Simulation summary

Task: estimate the PBEsol result for NiMo5 (Cmmm).
Answer: lowest zone-centre optic mode frequency (negative when imaginary) 84.70 1/cm

Q: What does r2SCAN+rVV10 give for rhombohedral Ag2Cu2Zn (R-3m)?
A: The average DOS within approximately ±0.2 eV of the Fermi level is 0.267 states/eV per atom.

Task: estimate the r2SCAN result for Cd3Zn4S5Se2 (R3m) (on the lattice of Mg3Zn4S5Se2).
Answer: conduction-band effective mass 0.17 m_0

Task: estimate the DD-RSH-CAM result for rhombohedral RbClF6 (R-3m).
Answer: calculated band gap 7.29 eV

Task: estimate the BLYP result for trigonal Ga3AlPAs3 (P3m1).
Answer: average volume per atom 24.5 Å³/atom

Task: estimate the PET-OMat-S (machine-learned potential) result for cubic Sn3ZnS4 (Pm-3m).
Answer: lowest zone-centre optic mode frequency (negative when imaginary) -106.8 1/cm

Task: estimate the SCAN result for Ag2MgSiO4 (I-4) (at 2 GPa).
Answer: calculated band gap 1.09 eV

Q: What does PBEsol give for hexagonal LaCo (P63/mmc) (+1% (0001) biaxial strain, out-of-plane dimension fixed)?
A: The orbital magnetic moment μL of the most magnetic species is 0.029 μB, the E(ε) − E(0) is 1.888 meV atom⁻¹ and the average in-plane stress (tensile positive) is 1.592 GPa.

Task: estimate the r2SCAN result for trigonal GeSnC2 (P3m1).
Answer: crystallographic density Dx 6.136 g/cc, mean nearest-neighbour (NN) spacing 1.971 Å, lattice parameter along the a axis 3.254 Å, lattice parameter c 25.43 Å and avg. 1NN shell distance (Sn site) 2.130 Å

Q: What does rVV10 give for triclinic C16H4Cl4N4 (P-1) (P = 6 GPa) (remark: doubtful)?
A: The direction-averaged hole mass mh (harmonic mean) is 1.927 m_0.

Experiment gives unstrained CdS (F-43m) a volume of 24.81 Å³/atom (diffraction).
Q: What does PET-OMat-S+D3(BJ) (machine-learned potential) give for rhombohedral cadmium(II) sulfide (R3m) ([1-100] axis strained uniaxially by -1.5%)?
A: The average volume per atom is 25.1 Å³/atom.

Q: What does PBEsol give for orthorhombic ScAgHfSe4 (Imma)?
A: The average volume per atom is 24.2 Å³/atom.

Task: estimate the r2SCAN+D3(BJ) result for rhombohedral Ga4BP5 (R3m) (P = 9 GPa).
Answer: direction-averaged hole mass mh (harmonic mean) 0.247 m_0

In the lab, MoPt2 (Immm) shows a = 2.748, b = 3.915, c = 8.238 Å (diffraction, on the paper's own axes).
Task: estimate the r2SCAN result for orthorhombic MoPt2 (Immm) (P = 8 GPa).
Answer: lattice parameter along the a axis 2.732 Å, length of lattice vector b 3.926 Å, lattice parameter c 8.234 Å, crystallographic density Dx 18.27 g/cc, mean nearest-neighbour (NN) spacing 2.707 Å and smallest first-neighbour distance of molybdenum 2.732 Å

Q: What does PET-MAD-S 1.6+D3(BJ) (machine-learned potential) give for rhombohedral Be2Zn3S5 (R3m)?
A: The Voigt–Reuss–Hill shear modulus is 43.35 GPa, the E_Hill is 111.1 GPa, the elastic stiffness constant C11 is 146.9 GPa, the elastic stiffness constant C12 is 54.28 GPa, the elastic stiffness constant C13 is 45.84 GPa and the elastic stiffness constant C33 is 177.7 GPa.

Task: estimate the HSE06 result for tetragonal AcInOTe2 (P4/nmm).
Answer: average volume per atom 28.1 Å³/atom

Q: What does GAM give for cubic BaSrCrSnO6 (F-43m)?
A: The average DOS within approximately ±0.2 eV of the Fermi level is 0.506 states/eV per atom, the spin polarization P close to the Fermi level is 100 % and the maximum local spin moment is 2.286 μB.

Q: What does HSE06 give for monoclinic Ge2SeTe (Cm)?
A: The lattice parameter along the a axis is 7.544 Å, the length of lattice vector b is 4.058 Å, the lattice parameter c is 6.992 Å, the crystallographic density Dx is 5.751 g/cc, the mean nearest-neighbour (NN) spacing is 2.671 Å and the lattice parameter β (conventional cell) is 108.3 degrees.

Q: What does BEEF-vdW give for Mo5Cu2 (C2/m) (remark: doubtful: it includes the strain energy of another functional's geometry)?
A: The ΔHf is 0.32 eV atom⁻¹.

Task: estimate the DD-RSH-CAM result for K2CdGeO4 (I-4).
Answer: calculated Eg (direct) 5.887 eV

Task: estimate the r2SCAN result for monoclinic Ti3Ni2Si3Ge (Cm).
Answer: ΔHf -0.66 eV atom⁻¹

Q: What does vdW-DF-C09 give for tetragonal CsRb3S2 (P-4m2)?
A: The average volume per atom is 38.4 Å³/atom.

Q: What does r2SCAN give for monoclinic ZnAlInS2Te2 (C2)?
A: The average volume per atom is 27.7 Å³/atom.

Q: What does AM05+SOC give for cubic VNi7 (Fm-3m)?
A: The average DOS within approximately ±0.2 eV of the Fermi level is 1.313 states/eV per atom, the maximum local spin moment is 0.448 μB and the highest atom-resolved orbital moment mL in absolute value is 0.051 μB.

In the lab, WO3 (P21/c) at ambient pressure shows a smallest direct gap of 3.5 eV (direct optical gap, photoelectrochemical).
Task: estimate the r2SCANh result for beta-tungstic oxide (Pbcn) (P = 12 GPa).
Answer: calculated Eg (direct) 2.862 eV

Task: estimate the PET-OMat-S+D3(BJ) (machine-learned potential) result for rhombohedral Lu6MoO12 (R-3) ([0001] axis strained uniaxially by -2%).
Answer: E(ε) − E(0) 3.832 meV atom⁻¹ and applied uniaxial stress (σ > 0 for tension) -5.013 GPa

Task: estimate the r2SCAN result for Fe7Co9 (I4/mmm).
Answer: ΔHf 0.27 eV atom⁻¹

Q: What does OFR2 give for monoclinic silver aluminium telluride (Cm)?
A: The average DOS within approximately ±0.4 eV of the Fermi level is 0.167 states/eV per atom.

Task: estimate the LDA+SOC result for rhombohedral LaRu12B6 (R-3m).
Answer: ΔHf -0.23 eV atom⁻¹

Q: What does PBEsol give for monoclinic SnReS4 (C2/m)?
A: The average DOS within approximately ±0.2 eV of the Fermi level is 0.668 states/eV per atom, the spin polarization P close to the Fermi level is 43.06 % and the maximum local spin moment is 1.009 μB.

Task: estimate the r2SCAN result for Ti2Co (I4/mmm) (-1.2% uniaxial strain along [110]).
Answer: magnetization M 0.19 μB per atom

Task: estimate the PBEsol result for tetragonal La5Cd2Sn (I4/mcm).
Answer: calculated band gap 0.00 eV